Formula	Symmetry	Case	Theory	Volume [Å³/atom]	observed
Ba2TiMoO6	Fm-3m	-	DFT (LDA)	12.4	-
C	Fd-3m	at 1.5 GPa	DFT-PBE	5.7	C (Fd-3m) at ambient pressure: volume 5.67 Å³/atom (303 K, diffraction)
NiCoGeSi	Pm	+1% [001] uniaxial strain	MACE-MPA-0 (machine-learned potential)	12.7	-
Y2MgTe4	P-6m2	(0001) plane strained biaxially by -1%	revPBE	41.1	-
Al4Ti	R-3m	-	EAM (force field)	17.0	-
BN	P-6m2	-	r²SCAN+rVV10	8.7	BN (F-43m): volume 5.91 Å³/atom (diffraction)
TiO2	P6222	-	DFT-PBEsol	19.6	TiO2 (P42/mnm): volume 10.41 Å³/atom (diffraction)
ordered Sb2S0.5Te2.5	Pm	-	PET-OMat-S+D3(BJ) (machine-learned potential)	30.5	-
ScPbO3	Pm-3m	-	MACE-MPA-0 (machine-learned potential)	14.2	-
beta-quartz SiO2	-	-	DFT-PBEsol	14.0	volume 13.23 Å³/atom (diffraction)
SnIn	Cmme	-	DFT (r2SCAN)	27.0	-
NbScLaNaO6	C2/m	+3% [100] uniaxial strain	PET-OMAD-S+D3(BJ) (machine-learned potential)	12.7	-
WGeSi	Cmcm	(010) plane strained biaxially by -1%	DFT-PBE	14.3	-
Ga5AlP6	Cm	-	DFT-PBE	20.8	-
Mg3PAs	Pmm2	-	DFT-PBEsol	22.7	-
ZnSnN2	P-6m2	+2% uniaxial strain along [1-100]	DFT-PBEsol	12.9	-
NaAgCl2	R-3m	-	DFT-PBE	22.6	-
CrN	P-6m2	(11-20) plane strained biaxially by -2.4%	DFT-PBE	7.8	unstrained CrN (Fm-3m): volume 8.92 Å³/atom (diffraction)
LaSrAgTeO6	F-43m	-	DFT-PBEsol	14.0	-
Co2CeGeSi	I4mm	-	DFT-PBE	15.9	-
Ta2NbN3	P-6	-	DFT (LDA)	11.0	-
Zn2MgO3	P3m1	at 16 GPa	rigid-ion Morse (force field)	10.8	-
LuYSe2F2	R-3m	(0001) plane strained biaxially by +1.6%	DFT-PBE	21.5	-
SbAlP2	Cm	-	MACE-MPA-0 (machine-learned potential)	24.2	-